First-principles data

As1 Fe1 Ni1 (space group Pm) | r2SCAN | root-mean-square Fermi velocity 1.40 10⁵ m/s | plasma frequency along a 0.94 eV | plasma frequency along b 1.12 eV | plasma frequency along c 1.00 eV
Cu4 Hf1 Se4 (space group P4̄3m), temperature: 300 | r2SCAN | lattice thermal conductivity in its best direction at 300 K by the Boltzmann equation in r2SCAN 2.40 W/(m K) | mean lattice thermal conductivity with one isotope of each element at 300 K by the Boltzmann equation in r2SCAN 2.40 W/(m K) | share of the heat-carrying phonons' scattering that is by four-phonon collisions at 300 K by the Boltzmann equation in r2SCAN 11.5 % | free path beyond which half of the heat is carried at 300 K by the Boltzmann equation in r2SCAN 60.3 nm | lattice thermal conductivity along a at 300 K by the Boltzmann equation in r2SCAN 2.40 W/(m K) | lattice thermal conductivity along b at 300 K by the Boltzmann equation in r2SCAN 2.40 W/(m K)
Co2P-type MnFeP | r2SCAN+DMFT at 600 K with no U on the anions and a fixed double counting | daylight transmittance of a metal's 10 nm film by DMFT 26 % | paramagnet's gap in DMFT's optics 0.0 eV | weight of the conductivity under 0.5 eV by DMFT, as a share of the bands' 119 % | absorption coefficient at 5000 nm by DMFT 20.7 per μm | reflectance at 5000 nm by DMFT 78 % | solar absorptance of a flat surface by DMFT 45.4 %
DyYO3 (space group C2) | at 0 K, r2SCAN | largest clamped Pockels coefficient r 0.04 pm/V | largest clamped n³r over the permittivity along the field 0.02 pm/V | clamped n³r in the best direction 0.3 pm/V
Na2PdH2 (space group I4/mmm) | r2SCAN | net magnetic moment 0.0 μB per atom
double perovskite strontium yttrium tantalate | HSE06 | calculated least direct gap 5.55 eV | density 6.40 g/cm³ | energy above competing phases -36 meV/atom [lab value: optical gap = 4.7 eV (at room temperature, from the onset of optical absorption)]
Mg1 O4 Te1 (space group P2/c) | HSE06, of the electrons alone, at long wavelengths | birefringence 0.145 | refractive index 1.846
Ge4 Hf1 Zr1 (space group Amm2) | r2SCAN | net magnetic moment 0.0 μB per atom
Ag1 Cd1 Cu1 Se4 Sn1 (space group I4̄) | r2SCAN | formation energy -0.4 eV per atom
Er4 Hg1 S2 (space group Cmcm) | r2SCAN | density 9.39 g/cm³ | energy above competing phases 0 meV/atom | states at Fermi level 0.57 per eV per atom
VW (space group Cmmm) | Ziman's formula (on r2SCAN's electron-phonon coupling, with PBEsol's spin-orbit correction) | rise of the phonon-limited resistivity with temperature at 300 K in r2SCAN, with any correction for spin-orbit coupling 0.390 % per K
rhombohedral BFO | r2SCAN+U | largest atomic moment 3.90 μB | magnetisation 0.00 T | lead of parallel spins over the best other order -210 meV per magnetic atom [lab value: ordered moment = 3.75 μB (R3c, for Fe); BiFeO3 (R3c): saturation magnetisation = 0.01488 T (film, 298 K, weak ferromagnetism, maximum field 2387 kA/m)]